## chalcopyrite magnesium silicon arsenide (space group I-42d), neutral antisite magnesium on the silicon sublattice (Mg_Si), 32-atom cell
HSEsol results
remark: doubtful: the moment doesn't fit the electron count, so bands are partly filled on this k-mesh
theoretical maximum gap around the Fermi energy: 1.498 eV
theoretical gap between the highest occupied and lowest unoccupied levels: 0.000 eV
net spin magnetisation per cell: 1.698 μ_B
largest single-site spin moment (m_max): 0.145 μ_B
experiment: undoped MgSiAs2 (I-42d): band gap = 1.83 eV

## L12 LaPb3 (space group Pm-3m)
WC results
remark: doubtful
average Fermi velocity: 4.946 10⁵ m/s

## Ba2O6SbV (space group Pm)
LDA+U results
DOS near E_F (about ±0.4 eV): 0.113 states/eV per atom
spin polarisation near the Fermi level: 59.97 %
largest single-site spin moment (m_max): 0.732 μ_B

## Cd5S3SeTe (space group R3m)
PET-OMat-S (machine-learned potential) results
remark: without LO-TO splitting
maximum zone-center phonon frequency (no LO-TO splitting): 273 1/cm

## CdGe2O7Sn (space group C2)
r2SCAN results
average electron effective mass: 0.25 m0

## silver(I) nitrite (space group Imm2), cadmium substituting for silver (Cd_Ag), 1 in 8
r2SCAN+D3(BJ) results
a-axis lattice constant: 3.206 Å
lattice parameter b: 6.156 Å
c: 5.144 Å
mean dopant–neighbour distance over the 3 closest atoms: 2.384 Å
relative change in volume per atom: -1.784 %

## HfMoN2 (space group P-6m2)
PET-OMat-S (machine-learned potential) results
bulk modulus B: 286 GPa

## MoNbS4 (space group Pmma), isolated sheet, 1 layer
LDA results
workfunction: 6.30 eV

## C2N4Nb5Ta (space group Cm)
PBEsol results
DOS near E_F (about ±0.4 eV): 0.256 states/eV per atom

## In4AsPN2 (space group P-42m)
PBEsol results
density ρ: 5.983 g cm⁻³
mean NN distance: 2.310 Å
a-axis lattice constant: 5.482 Å
c: 5.478 Å
mean nearest-neighbour (NN) distance of phosphorus for a coordination number of 4: 2.506 Å
mean nearest-neighbour (NN) distance of nitrogen for a coordination number of 4: 2.237 Å

## Fe2NiPt3 (space group P2/m), (001) facet, 13.2 Å film
PBE results
DOS near E_F (about ±0.2 eV): 1.031 states/eV per atom
spin polarisation near the Fermi level: -59.33 %
largest single-site spin moment (m_max): 3.117 μ_B

## AlNbO4 (space group P21)
PBEsol results
shortest nearest-neighbor distance: 1.862 Å